First-principles data

Calculations on Ca3SiO5 [P4/nmm] with r²SCAN yield a shallow-donor binding energy in the hydrogenic effective-mass approximation of 53.26 meV, a donor Bohr radius of 9.1 Å and an ε_static (point-charge screening) of 15.5.
With r²SCAN, we obtain for paramontroseite VO2 [Pnma] a rigidity modulus of 60 GPa and a Young modulus of 148 GPa.
With r²SCAN, we obtain for Li3PO4 [I-42m] a net magnetization of 0.0 μ_B/atom.
Calculations on GaMo4Ta(010) surface [Cmmm] with r²SCAN yield a surface formation energy of 2.5 J m-2.
Calculations on Sn4Ni(10-10) surface [P3121] (treated as non-magnetic) with r²SCAN yield a vacuum work function of 4.3 eV.
Calculations on Ga2Cs3AsSe3(101) surface [Pnma] with band alignment in G0W0 (on r2SCAN's bands) (remark: about 0.5 eV more on a face of like energy) yield a G₀W₀ ionisation potential (IP) of 3.78 eV and a depth of the G0W0 conduction band minimum below the vacuum level at the most stable surface of 0.93 eV.
In the lab, BaV2O5(SeO3) (Pnma) shows a band gap of 2.13 eV (powder, UV-vis diffuse reflectance). Calculations on BaV2O5(SeO3) [Pnma] with HSE yield a calculated band gap of 3.2 eV.
With r²SCAN, we obtain for Mn3Si [P42/n] an energy gain of the FM state over the most stable alternative spin configuration of -66 meV per magnetic atom.
Calculations on Cu6Ni2Sm3KSi6As2 [P-4m2] with r²SCAN yield a ΔHf of -0.6 eV/atom.
With r²SCAN, we obtain for Cs3C14(001) surface [C2/m] (a different cut) a surface formation energy of 0.4 J m-2.
With derived from a search for surface states (r2SCAN), we obtain for Nd2Ge3O9 [P-1] (remark: may differ on a face or cut of like energy; 4f levels left out) a bulk bandgap retention at the surface with a semilocal functional of 89 %.
With r²SCAN, we obtain for ZrVNi4 [F-43m] a bulk modulus B0 of 188 GPa.
With r²SCAN, we obtain for OsReSi2P(201) surface [Pbcn] a surface formation energy of 2.3 J m-2.
Calculations on Ti2MnO6 [Pnnm] with r²SCAN yield a density of 4.54 g/cc, a formation energy ΔEcp relative to the most competing phases of 17 meV atom⁻¹ and a cohesive energy per atom of 6.16 eV/atom.
With HSE, we obtain for Nb3IrLa12O28 [Pm] a ΔHf of -3.2 eV/atom.
Calculations on NbO-type WN with r²SCAN yield a Wulff-averaged surface energy of 2.38 J m-2, a surface area fraction of the dominant form on the equilibrium crystal shape of 44 %, a flatness of the equilibrium crystal shape of 1, an elongation of the equilibrium crystal shape of 1, an equilibrium morphology sphericity of 0.94 and a formation energy E_f of 5 nm NPs of -0.264 eV/atom.
With r2SCAN+rVV10, we obtain for zincblende FeC a bulk modulus B0 of 272 GPa.
When MgGeP2 (sphalerite, F-43m) is measured, the band gap is 2.0 eV. Calculations on MgGeP2 [Pna21] with HSE yield a calculated band gap of 2.1 eV.
Calculations on CdSe2O5 [C2/c] with HSE yield a calculated band gap of 4.6 eV.
Calculations on NaSrPaZrO6 [Pc] with derived from HSE06, and from the study of self-trapping (r2SCAN, with the carrier's self-interaction removed), with any spin-orbit correction yield a calculated bandgap with any SOC correction, minus the depth of the electron polaron level of 3.24 eV.
With r²SCAN, we obtain for H3P7O9(001) surface [P-1] a surface formation energy of 0.0 J m-2.
Calculations on LiZn2BO4 [I-42m] with r²SCAN yield a mean atomic volume of 10 Å^3/atom.
With r²SCAN, we obtain for MoZr2Y12NaO24 [R-3] a ΔHf of -3.6 eV/atom.
With r²SCAN, we obtain for Hg5Pd4Sb [Cmmm] a bulk modulus B0 of 83 GPa.